Simulation summary

C12H24N2O2 (P21/c) was studied in r²SCAN+rVV10, where its volume equals 7.3 Å³ per atom.
Within r²SCAN+rVV10, C₁₀H₁₄N₂O₈P₂Zn₂ (P2₁/c) is found to have a volume of 10.2 Å³ per atom. In experiments on it, the volume is 10.66 Å³/atom (293 K, diffraction).
Within r²SCAN, La₂Mn₂Fe₁₅ (R-3m) is found to have a volume of 14.6 Å³ per atom.
Lu₃Y₁₃O₂₄ (P1) was studied in r²SCAN, where its volume equals 14.7 Å³ per atom.
Within r²SCAN, MnRuIrSi (F-43m) is found to have a volume of 13.1 Å³ per atom.
LiTlYBr₅ (C2/c) was studied in r²SCAN+rVV10, where its volume equals 32.6 Å³ per atom.
Within r²SCAN+rVV10, NaHgUBr₆ (P-31c) is found to have a volume of 35.5 Å³ per atom.
Ba₂RhPt₄Sb₃ (P-4m2) was studied in r²SCAN, where its volume equals 23.3 Å³ per atom.
Within r²SCAN+rVV10, La₃ONTe₂ (Pnma) is found to have a volume of 26.9 Å³ per atom.
MnRuSi (Pnma) was studied in r²SCAN, where its volume equals 14.0 Å³ per atom.
Within r²SCAN+rVV10, Sb₄O₅F₂ (P2₁) is found to have a volume of 17.6 Å³ per atom.
Within r²SCAN, Ti3TaMn8 (P3m1) is found to have a volume of 14.2 Å³ per atom.
Within r²SCAN, CuHgPu2O8 (Pm) is found to have a volume of 13.5 Å³ per atom.
Ba2GeSe5 (P21/c) was studied in r²SCAN+rVV10, where its volume equals 29.4 Å³ per atom.
K₃Au₃Bi₂ (R-3m) was studied in r²SCAN+rVV10, where its volume equals 30.0 Å³ per atom.
Ba7BiS5 (Cmcm) was studied in r²SCAN+rVV10, where its volume equals 35.8 Å³ per atom.
HgSiAsH (P3m1) was studied in r²SCAN+rVV10, where its volume equals 22.4 Å³ per atom.
Within r²SCAN, Sc₄CoIr₂ (R-3m) is found to have a volume of 18.3 Å³ per atom.
Zr₄Co₂AsP (Pm) was studied in r²SCAN, where its volume equals 17.2 Å³ per atom.
TaMoPd₄ (Pmmm) was studied in r²SCAN, where its volume equals 15.2 Å³ per atom.
Within r²SCAN, SrPdSn (C2/m) is found to have a volume of 26.7 Å³ per atom.
Sr₃Ga₄Sn₄ (Immm) was studied in r²SCAN, where its volume equals 27.9 Å³ per atom.
Within r²SCAN, Zr3NiPt2Zn3 (P-62m) is found to have a volume of 16.8 Å³ per atom.
Within r²SCAN+rVV10, RaCaCl₄ (P2/c) is found to have a volume of 31.2 Å³ per atom.
BaAuSn2 (Cmcm) was studied in r²SCAN, where its volume equals 29.4 Å³ per atom.
Within r²SCAN, WPd₄Cu (Pmmm) is found to have a volume of 14.4 Å³ per atom.
skutterudite Sn₃Ir₂Te₃ (R-3) was studied in r²SCAN+rVV10, where its volume equals 25.7 Å³ per atom.
Within r²SCAN, Ti2TaGe6 (C222) is found to have a volume of 15.8 Å³ per atom.
Gd3OsAl3Ge2 (P-62m) was studied in r²SCAN, where its volume equals 20.2 Å³ per atom.
NpF4 (C2/c) was studied in r²SCAN, where its volume equals 15.3 Å³ per atom.
C18H16N2S4 (P21/c) was studied in r²SCAN+rVV10, where its volume equals 10.2 Å³ per atom.
Bi₄MnTe₇ (C2/m) was studied in r²SCAN+rVV10, where its volume equals 33.5 Å³ per atom.